Computed values

At the r²SCAN with independent particles and G0W0's gap, at long wavelengths level, β-lithium gallate (r2SCAN-optimized structure) shows a refractive index of 1.67 and a birefringence of 0.0100. As measured, it has a refractive index of 1.804 (single crystal, at 410 nm, greatest principal value, x and z indices not resolved).
At the revPBE+D3 level, hafnium germanate (HfGeO₄) (I4₁/a) shows a lattice constant a of 4.882 Å and a lattice constant c of 10.567 Å. As measured, it has a = 4.85, c = 10.5 Å (scheelite).
At the PBE0 level, molybdenum pentafluoride (MoF₅) (C2/m) (remark: it relaxed far from the starting structure) shows a computed band gap of 3.36 eV.
According to r²SCAN+rVV10, columbite cobalt niobate has a net moment of 0.33 μB/atom.
At the PBE0 level, rock-salt europium selenide (Fm-3m) shows a volume of 30.0 Å³/atom. As measured, it has a volume of 29.66 Å³/atom (diffraction).
According to BEEF-vdW, NaSi₃BO₈ (P-1) has a lattice constant a of 6.886 Å, a lattice constant b of 7.282 Å, a lattice constant c of 7.520 Å, a cell angle α of 115.29 degrees, a cell angle β of 100.83 degrees and a cell angle γ of 106.62 degrees. When NaSi3BO8 (P-1) is measured, a = 7.839, b = 12.373, c = 6.807 Å (triclinic feldspar, B ordered in T1o, single crystal, 300 K, C-1 setting, single-crystal X-ray diffraction, on the paper's own axes).
According to HSE06, manganese bismuth telluride (Bi₂MnTe₄) (R-3m) has a spin moment of Mn of 4.59 μB. When it is measured, the ordered moment is 4.04 μB (for Mn, 10 K, neutron powder diffraction).
According to PBEsol, defect chalcopyrite cadmium indium telluride has a volume of 34.5 Å³/atom. Experiment gives it a volume of 34.10 Å³/atom (diffraction).
At the HSEsol level, CsGdCdSe₃ (Cmcm) shows an energy of formation of -1.54 eV/atom.
At the B3LYP level, monoclinic double perovskite Sr₂YbNbO₆ shows an energy of formation of -3.30 eV/atom.
According to revTPSS, Tl₄PbTe₃ (I4/mcm) has a volume of 31.9 Å³/atom. In experiments on it, the volume is 31.96 Å³/atom (diffraction).
According to HSE06, zinc-blende aluminum arsenide (r2SCAN-optimized structure) has a computed band gap of 2.09 eV. Experimentally, it has a band gap of 2.16 eV (298 K).
At the r²SCAN+D4 level, rhombohedral KIO3 (R3m) shows an energy of formation of -1.02 eV/atom. As measured, KIO3 (P1) has a formation enthalpy of -119.5 kcal/mol (single crystal, 298 K).
At the r²SCANh level, hexagonal holmium manganite (P6₃cm) shows an energy of formation of -3.09 eV/atom.
At the HSEsol level, zinc-blende indium antimonide (F-43m) shows a computed band gap of 0.41 eV. Experiment gives it a band gap of 0.17 eV (zincblende, 300 K).
At the HSE06 level, CoBr2 (P-3m1) (on the r2SCAN+rVV10 structure) (remark: on the structure from r²SCAN+rVV10) shows an electronic permittivity of 4.09.
At the r²SCAN with spin-orbit coupling level, Cs₂CdSn₃Se₈ (P2₁2₁2₁) (using the r2SCAN-rVV10 relaxed structure) shows a computed band gap of 1.48 eV. When Cs2CdSn3Se8 (P212121) is measured, the band gap is 2.16 eV (orthorhombic).
At the HSE06 level, B20 CoSi (P213) shows an isotropic shear modulus of 113 GPa, an isotropic Young's modulus of 287 GPa, an isotropic Poisson's ratio of 0.269, an elastic constant C11 of 342 GPa, an elastic constant C12 of 141 GPa and an elastic constant C13 of 141 GPa. In experiments on it, the C11 is 345.3 GPa (single crystal, 300 K) and the C12 is 131.3 GPa (single crystal, 300 K).
According to r²SCAN+D4, β-cadmium tellurite has a volume of 14.8 Å³/atom. Measurements on it find a volume of 14.95 Å³/atom (293 K, diffraction).
According to SCAN, PrPt (Pnma) has a lattice constant a of 7.437 Å, a lattice constant b of 4.552 Å and a lattice constant c of 5.703 Å.
According to HSEsol, Na₇Co₂O₆ (C2/c) has a lattice constant a of 14.411 Å, a lattice constant b of 5.709 Å, a lattice constant c of 10.494 Å and a cell angle β of 105.24 degrees.
According to r²SCAN, corrected for spin-orbit coupling, stannite Cu2CdSnSe4 (I-42m) has a computed band gap of 0.00 eV. Experiment gives it a band gap of 0.96 eV.
According to PBEsol, CaFeSi2O6 (C2/c) has an isotropic shear modulus of 59.9 GPa, an isotropic Young's modulus of 154 GPa, an isotropic Poisson's ratio of 0.283, an elastic constant C11 of 216 GPa, an elastic constant C12 of 73.6 GPa and an elastic constant C13 of 67.4 GPa. Measurements on it find a shear modulus of 61.8 GPa (Brillouin scattering).
At the BEEF-vdW level, L21 Cu₂MnAl shows a net moment of 0.91 μB/atom. In experiments on it, the saturation moment per atom is 1 μB (L2_1 (Heusler), approximate, per Mn atom, fully ordered, extrapolated to 0 K).
According to RPBE, Cs₂In₂(Te₄O₁₀)(TeO₃)₂ (P-1) has a volume of 21.2 Å³/atom. When it is measured, the volume is 17.95 Å³/atom (298 K, diffraction).
At the r²SCANh level, hexagonal Laves phase ScOs₂ shows a volume of 16.4 Å³/atom.
At the r²SCANh level, BaSnS₂ (P2₁/c) shows a volume of 29.6 Å³/atom. When it is measured, the volume is 28.57 Å³/atom (diffraction).
At the PBE level, yttrium aluminum garnet (YAG) (remark: without LO-TO splitting) shows a top optical phonon of 830 cm-1. As measured, Y3Al5O12 (Ia-3d) has a highest zone-centre phonon of 857 cm⁻¹ (garnet, powder, 300 K, Raman spectroscopy).
According to HSE06+D3, antifluorite lithium telluride (Fm-3m) has a lattice constant a of 6.287 Å. Experimentally, it has a = 6.504 Å (antifluorite).
According to revTPSS, alpha-ZrCr₂ has an isotropic shear modulus of 58.7 GPa, an isotropic Young's modulus of 160 GPa, an isotropic Poisson's ratio of 0.363, an elastic constant C11 of 267 GPa, an elastic constant C12 of 160 GPa and an elastic constant C13 of 160 GPa.
At the G0W0 and the Bethe-Salpeter equation, for the lowest exciton, which may be dark or indirect level, LiH (Fm-3m) (on the r2SCAN structure) shows a computed optical gap of 5.12 eV.
According to HSE06, orthorhombic copper germanate has a spin moment of Cu of 0.76 μB.